We ran PBEsol on neutral Hᵢ in MnZrO₃ in R3̄, No. 148 (simulation box of 40 atoms) and found that its total spin magnetic moment of the cell is 1 μB and its max. atomic spin moment ms is 3.933 μB.
When Cu₈O₂SeS in F4̄3m, No. 216 is calculated with PBE, the average volume per atom is 17 Å^3/atom.
When a sheet of alpha-GeSe in Pnma (3 layers) is calculated with HSE06, the computed bandgap energy is 1.4 eV. Experiment gives GeSe (Pnma) a band gap of 1.26 eV (nanostructure, 4 layers, diffuse reflectance).
We ran LDA on ordered K₀.₅Na₀.₅H in P4/mmm, No. 123 and found that its lattice constant a is 3.634 Å and its unit-cell parameter c is 5.131 Å.
We ran PBE on the B2 CoFe(110) surface (6.0 Å thick layer) and found that its E_surf is 2.3 J/m².
When the Ga₆PAs₅(010) surface in Cm, No. 8 (6.1 Å thick layer) is calculated with HSE06@PBE, the computed min. direct gap is 1.344 eV.
We ran LDA on the (010) surface of Ti2HfCN2 in Imm2 (8.7 Å film) (remark: doubtful: it includes the strain energy of another functional's geometry) and found that its E_surf is 1.8 J/m².
When the (11-20) surface of CoAg in R-3m (9.5 Å film) is calculated with PBE, the near-Fermi-level density of states (DOS, window half-width ≈ 0.2 eV) is 1.093 states/eV per atom, the spin polarization near EF is -69.44 % and the max. atomic spin moment ms is 1.877 μB.
We ran r2SCAN on a sheet of black As (3 monolayers) and found that its near-Fermi-level density of states (DOS, window half-width ≈ 0.2 eV) is 0.039 states/eV per atom.
When Sr₂MgN₂ in I4/mmm, No. 139 is calculated with PBEsol (remark: doubtful: it relaxed to a cell whose proportions differ from the given one's by over 8%), the computed bandgap energy is 0.0 eV.
We ran PBEsol on the (11-20) surface of KO3Cl phase II in R3m (11.4 Å film) and found that its CBM depth below vacuum is 1.3 eV.
When AuZn in R-3m is calculated with LDA, the near-Fermi-level density of states (DOS, window half-width ≈ 0.4 eV) is 0.233 states/eV per atom.